PBEsol gives Mn4Nb2O9 (space group P-3c1) an ion-clamped dielectric constant of 9.16.
r2SCAN+rVV10 with independent particles and HSE06's gap gives rock salt lead selenide (space group Fm-3m, #225) (structure from r2SCAN with the rVV10 vdW correction) an ion-clamped dielectric constant of 16.8. Experimentally, PbSe (Fm-3m) has an electronic permittivity of 24 (cubic).
r²SCAN gives B2 thallium bromide an ion-clamped dielectric constant of 5.45. When it is measured, the electronic permittivity is 5.34 (290 K).
BLYP gives cubic germanium telluride (space group Fm-3m, #225) an ion-clamped dielectric constant of 54.5. In experiments on GeTe (R3m), the electronic permittivity is 36 (295 K).
HSE06 gives scheelite SrWO4 (space group I41/a) an ion-clamped dielectric constant of 3.18.
B3LYP gives tetragonal scheelite bismuth vanadate (space group I4_1/a, #88) an ion-clamped dielectric constant of 5.85.
PBEsol predicts that spinel cadmium chromium selenide (space group Fd-3m, #227) (at the r²SCAN equilibrium geometry) (remark: on the structure from r²SCAN) has an ion-clamped dielectric constant of 13.3. Experimentally, it has an electronic permittivity of 11 (spinel, 295 K).
BLYP predicts that chalcostibite CuSbS2 (space group Pnma) has an ion-clamped dielectric constant of 12.4.
HSE06 gives scandium fluoride (space group Pm-3m, #221) an ion-clamped dielectric constant of 2.01.
HSE06 gives orthorhombic yttrium orthoferrite (space group Pnma, #62) an ion-clamped dielectric constant of 4.96.
PBE+D3 predicts that layered perovskite strontium orthotitanate has an ion-clamped dielectric constant of 4.98. Measurements on Sr2TiO4 (I4/mmm) find an electronic permittivity of 4.5 (powder, infrared reflectivity fit).
BLYP gives wurtzite beryllium oxide (space group P6_3mc, #186) an ion-clamped dielectric constant of 3.02. In experiments on it, the electronic permittivity is 2.93 (infrared Lorentz oscillator parameter).
r2SCAN0 gives iron pyrite (FeS2) an ion-clamped dielectric constant of 8.11. When FeS2 (Pa-3) is measured, the electronic permittivity is 21.32 (infrared reflectivity oscillator fit).
PBEsol gives eulytite-type bismuth germanate an ion-clamped dielectric constant of 4.68. Experimentally, it has an electronic permittivity of 4.33 (at room temperature, by infrared reflectivity, on a single crystal).
HSE06+D3 predicts that rhombohedral praseodymium aluminate has an ion-clamped dielectric constant of 4.13.
PBE+D3 predicts that barium zinc tungstate (space group Fm-3m, #225) has an ion-clamped dielectric constant of 4.92.